Compound & Space group & System & measured & Functional & Total magnetic moment per atom [μ_B/atom] \\
\hline
S$_5$SnTeV$_2$ & P3m1, no. 156 & (0001) in-plane biaxial strain of +1.5%, no out-of-plane cell relaxation & - & vdW-DF2 & 0.22 \\
Co$_2$FeSi & P4/mmm, no. 123 & at the lattice parameters of FeCo$_2$Ga & unstrained Co2FeSi (Fm-3m): saturation moment per atom 1.48 μB (1.8 K, SQUID magnetometry) & OFR2 & 1.37 \\
CFe$_6$N$_2$ & P$\bar{3}$1m, no. 162 & - & - & GGA-PBEsol & 0.94 \\
CrPt$_2$ & Cm, no. 8 & - & - & r²SCAN & 1.23 \\